{"compound": "MgYPd", "space_group": "P-62m", "system": "(10-10) surface, 12.8 Å film", "method": "PBEsol", "surface energy [J/m^2]": 1.26}
{"compound": "CrAl", "space_group": "P4/nmm", "system": "(101) face, 10.6 Å film", "method": "HSEsol", "remark": "doubtful: it includes the strain energy of another functional's geometry", "surface energy [J/m^2]": 2.72}
{"compound": "ZrS2", "space_group": "R-3m", "method": "r2SCAN+D3(BJ)", "calculated bandgap [eV]": 1.13, "measured": "ZrS2 (1T, P-3m1): band gap 1.7 eV"}
{"compound": "Ti2Ag3", "space_group": "P4/nmm", "system": "(100) face, 6.7 Å film", "method": "r2SCAN", "calculated bandgap [eV]": 0.00}
{"compound": "Mn3CoAl4", "space_group": "P4/mmm", "system": "substitutional Cd impurity at the Al site (Cd_{Al}) (12-fold site), 1 in 16", "method": "LDA (VWN)", "electronic DOS in a window of about ±0.4 eV centered on the Fermi energy [states/eV per atom]": 0.589, "spin polarization near EF [%]": -30.09, "total spin magnetic moment of the cell [μ_B]": 28.68, "largest local spin magnetic moment μ_spin [μ_B]": 2.481}
{"compound": "Sc4Te5Se", "space_group": "C2", "method": "OFR2", "harmonic mean of the directional hole effective masses [mₑ]": 0.221}
{"compound": "GaAl4B3N8", "space_group": "Cm", "system": "neutral Ga-on-Al antisite (site 4 of 4), 32-atom cell", "method": "ωB97X", "calculated max. energy gap near EF [eV]": 11.01, "calculated ε(lowest unoccupied) − ε(highest occupied) [eV]": 11.01}
{"compound": "ScRhGaAl4", "space_group": "P4/mmm", "system": "neutral Ga interstitial, 28-atom cell", "method": "MS-B86bl", "remark": "doubtful: a label or description may not fit the structure that was computed", "electronic DOS in a window of about ±0.4 eV centered on the Fermi energy [states/eV per atom]": 0.364}
{"compound": "SbVS4", "space_group": "P2/m", "method": "r2SCAN+D3(BJ)", "heat of formation [eV/atom]": -0.64}
{"compound": "ordered Ga0.25Al0.75As0.5P0.5", "space_group": "Pm", "system": "neutral vacancy on the Ga sublattice (V_{Ga}), 32-atom cell", "method": "PBEsol+D3(BJ)", "remark": "doubtful: the moment doesn't fit the electron count, so bands are partly filled on this k-mesh", "total spin magnetic moment of the cell [μ_B]": 1.886, "largest local spin magnetic moment μ_spin [μ_B]": 0.329}
{"compound": "ordered HfS0.5Te1.5", "space_group": "Pm", "system": "substitutional As impurity at the Te site (As_{Te}) (site 2 of 3), 1 in 12", "method": "LDA", "electronic DOS in a window of about ±0.4 eV centered on the Fermi energy [states/eV per atom]": 0.240}
{"compound": "GaAlSe3", "space_group": "C2/m", "system": "sheet, 1 layer", "method": "r2SCAN+D3(BJ)", "harmonic mean of the directional hole effective masses [mₑ]": 2.769}
{"compound": "Y2Au2In", "space_group": "P4/mbm", "system": "neutral vacancy on the Y sublattice (V_{Y}), 30-atom cell, from the pure elements", "method": "r2SCAN+SOC", "defect formation enthalpy ΔHf [eV]": 3.29}
{"compound": "CdCo2F6", "space_group": "P-31m", "system": "(10-10) face, 13.4 Å film", "method": "r2SCAN+rVV10", "magnetic moment per atom [μB/atom]": 0.67}
{"compound": "In3GaAs3Sb", "space_group": "R3m", "system": "Ge substituting for Ga, 1 in 4", "method": "HSE06", "remark": "doubtful", "ΔE_sub [eV]": 1.36}
{"compound": "Cs4HF3", "space_group": "Pm-3m", "system": "substitutional O impurity at the F site (O_{F}), 1 in 12", "method": "r2SCAN", "total spin magnetic moment of the cell [μ_B]": 1}
{"compound": "LuScB2O6", "space_group": "R-3", "method": "r2SCAN", "theoretical density [g/cm3]": 5.276, "mean NN distance [Å]": 1.538, "a-axis lattice constant [Å]": 4.838, "cell length c [Å]": 15.72, "mean Lu–neighbor distance (6 nearest neighbors) [Å]": 2.240, "mean Sc–neighbor distance (6 nearest neighbors) [Å]": 2.121}
{"compound": "Au4In2Sb", "space_group": "P21/m", "system": "neutral In-on-Au antisite (In_{Au}) (10-fold site), 28-atom cell, from the pure elements", "method": "SG4", "remark": "doubtful: it includes the strain energy of another functional's geometry", "defect formation enthalpy ΔHf [eV]": -0.13}
{"compound": "TiHf5NbC7", "space_group": "Cm", "system": "neutral vacancy on the Hf sublattice (V_{Hf}) (site 5 of 5), 42-atom cell", "method": "r2SCAN", "mean outward relaxation of the nearest neighbours around the defect [Å]": 0.116, "largest displacement magnitude among host-lattice atoms [Å]": 0.118}
{"compound": "Hf2TaAu", "space_group": "P4/mmm", "system": "(110) face, 9.5 Å film", "method": "PBEsol", "surface energy [J/m^2]": 2.02}
{"compound": "ZrTaC", "space_group": "P2/m", "method": "PBEsol", "volume [Å3/atom]": 15.1}
{"compound": "silicon disulfide", "system": "(010) film, about 12 Å thick, with Te for the outermost S", "method": "WC", "calculated direct band gap [eV]": 1.872}
{"compound": "Co2Zn2Ga", "space_group": "P4/mbm", "system": "(100) face, 8.8 Å film", "method": "HSE06", "electronic DOS in a window of about ±0.2 eV centered on the Fermi energy [states/eV per atom]": 0.231, "spin polarization near EF [%]": 35.94, "largest local spin magnetic moment μ_spin [μ_B]": 1.903}
{"compound": "CaMg4Ir", "space_group": "Pmma", "method": "PBEsol", "electronic DOS in a window of about ±0.4 eV centered on the Fermi energy [states/eV per atom]": 0.502}
{"compound": "Nb2AgAuIn2", "space_group": "Amm2", "method": "PBEsol", "volume [Å3/atom]": 18.4}
{"compound": "TiPd4", "space_group": "I4/m", "system": "(110) face, 8.7 Å film", "method": "vdW-DF-cx", "work function [eV]": 4.38}
{"compound": "ordered Ga0.875Al0.125As0.25Sb0.75", "space_group": "Pm", "system": "neutral vacancy on the Sb sublattice (V_{Sb}) (site 2 of 6), 32-atom cell, from the pure elements", "method": "PET-OMat-S (machine-learned potential)", "defect formation enthalpy ΔHf [eV]": 2.32}
{"compound": "Mg2ScGe", "space_group": "P4/mmm", "system": "neutral Mg-on-Ge antisite (Mg_{Ge}), 32-atom cell", "method": "r2SCAN+D3(BJ)-ATM", "electronic DOS in a window of about ±0.4 eV centered on the Fermi energy [states/eV per atom]": 0.368}
{"compound": "MnAsS4", "system": "substitutional Sn impurity at the As site (Sn_{As}) in a sheet, 1 in 6", "method": "HISS", "work function [eV]": 5.84}
{"compound": "CdInGaO4", "space_group": "Cm", "system": "substitutional Cu impurity at the Cd site (Cu_{Cd}), 1 in 4", "method": "HISS", "calculated max. energy gap near EF [eV]": 3.184, "calculated ε(lowest unoccupied) − ε(highest occupied) [eV]": 3.184, "total spin magnetic moment of the cell [μ_B]": 1, "largest local spin magnetic moment μ_spin [μ_B]": 0.795}
{"compound": "full-Heusler ZrNi2Sn", "system": "(110) face, 11.0 Å film", "method": "HSE06", "electronic DOS in a window of about ±0.2 eV centered on the Fermi energy [states/eV per atom]": 0.427}
{"compound": "Ti2Ru4PtAl3", "space_group": "R3m", "system": "(11-20) face, 6.4 Å film", "method": "PBEsol", "work function [eV]": 4.75}